{"compound": "ordered In₁.₅Al₀.₅O₃", "space_group": "R3", "method": "PBE", "static ε_r": 13.8}
{"compound": "wurtzite boron monophosphide", "system": "at 7.5 GPa", "method": "r2SCAN", "static ε_r": 8.8, "measured": "BP (F-43m) at ambient pressure: static permittivity 11"}
{"compound": "matlockite-type BaFCl", "system": "biaxial ε_∥ = +1.6%, (001) plane", "method": "PBE", "static ε_r": 10.8}
{"compound": "hexagonal La2O3", "space_group": "P-3m1", "system": "+1.5% biaxial strain in the (10-10) plane, other dimensions held", "method": "PBEsol", "static ε_r": 30.7, "measured": "unstrained La2O3 (P-3m1): static permittivity 30 (approximate value)"}
{"compound": "Ba₂CaTeO₆", "space_group": "Fm-3m", "system": "at 6 GPa", "method": "PBE", "static ε_r": 17.7}
{"compound": "ZrSiO₄ (zirconium(IV) silicate)", "space_group": "F-43m", "method": "PBEsol", "static ε_r": 4.2, "measured": "ZrSiO4 (zircon, I41/amd): static permittivity 12 (ceramic, approximate value)"}
{"compound": "Rb₂PdBr₄ (rubidium tetrabromopalladate(II))", "space_group": "P4/mmm", "system": "keeping the K₂PdBr₄ lattice", "method": "PBEsol", "remark": "doubtful", "static ε_r": 5.0}
{"compound": "GeSi₅C₅Sn", "space_group": "R3", "system": "biaxial ε_∥ = +2%, (0001) plane", "method": "PBE", "static ε_r": 13.2}